DFT results

At the MACE-MPA-0 (machine-learned potential) level, ordered AlTe0.5Se0.5 (Fmmm) shows a volume per atom of 27 Å³ per atom.
As measured, ZnSe (F-43m) has a band gap of 2.8 eV (0 K). At the r²SCAN+D4 level, ZnSe (zinc selenide) (P63mc) shows a calculated bandgap energy of 1.9 eV.
Measurements on MgSiP2 (I-42d) find a volume of 20.65 Å³/atom (diffraction). According to DFT (LDA), chalcopyrite MgSiP2 (I-42d) has a volume per atom of 20 Å³ per atom.
At the hybrid DFT (HSE06) level, a sheet of MoSe2 (molybdenum selenide) (+2% in-plane uniaxial strain perpendicular to the shortest lattice vector, other dimensions fixed) shows a calculated bandgap energy of 1.9 eV.
At the DFT-PBE level, intermetallic RuMnPtNi (Pmmm) shows a mean density of states in a window of roughly ±0.2 eV centred on E_F of 1.199 states/eV per atom, a Fermi-surface average of v_F of 2.866 10⁵ m/s, a spin polarisation in the vicinity of the Fermi level of 31.41 % and a largest single-site spin moment (m_max) of 3.137 μ_B.
At the DFT (r2SCAN) level, NaPb5 (P-421m) (on the lattice of NaSn5) shows an average nearest-neighbour interatomic distance of 3.222 angstrom and an average distance from the Pb site to the atoms in its nearest-neighbour shell of 3.328 angstrom.
At the DFT-PBE level, Nb3W3C5 (niobium tungsten carbide) (Cm) (biaxial ε_∥ = -1.6%, (001) plane) shows a mean density of states in a window of roughly ±0.4 eV centred on E_F of 0.439 states/eV per atom, a strain energy of 8.889 meV atom⁻¹ and an avg. in-plane stress (+ = tension) of -7.093 GPa.
According to DFT-PBEsol, Ge2SiN4 (Cc) has a lattice parameter along the a axis of 6.732 angstrom, a b lattice parameter of 9.453 angstrom, a c-axis lattice parameter of 5.790 angstrom, a ρ_calc of 5.075 g/cm3, an average nearest-neighbour interatomic distance of 1.783 angstrom and a lattice angle β of the conventional cell of 125.4 °.
Experimentally, K2OsBr6 (Fm-3m) has a volume of 30.35 Å³/atom (diffraction). According to PET-OMat-S (machine-learned potential), K2OsBr6 (potassium osmium bromide) (Fm-3m) has a volume per atom of 33 Å³ per atom.
At the PET-OMat-S (machine-learned potential) level, TaHf2C2Si (P3m1) shows a formation enthalpy of -0.8 eV per atom.
At the DFT-PBEsol level, cubic perovskite MgCsF3 (uniaxially strained by +3% along [111]) shows a lattice parameter along the a axis of 4.208 angstrom, a ρ_calc of 4.779 g/cm3, an average nearest-neighbour interatomic distance of 2.271 angstrom, a distance from magnesium to the closest atom in its first coordination shell of 2.104 angstrom, a first-shell Mg bond distance (max.) of 2.104 angstrom and an average transverse strain of -0.578 %.
According to PBE+D3(BJ), WMoS3Te (P3m1) has a lattice parameter along the a axis of 3.230 angstrom, a c-axis lattice parameter of 12.52 angstrom, a ρ_calc of 7.392 g/cm3, an average nearest-neighbour interatomic distance of 2.461 angstrom, a distance from molybdenum to the closest atom in its first coordination shell of 2.397 angstrom and a first-shell Mo bond distance (max.) of 2.702 angstrom.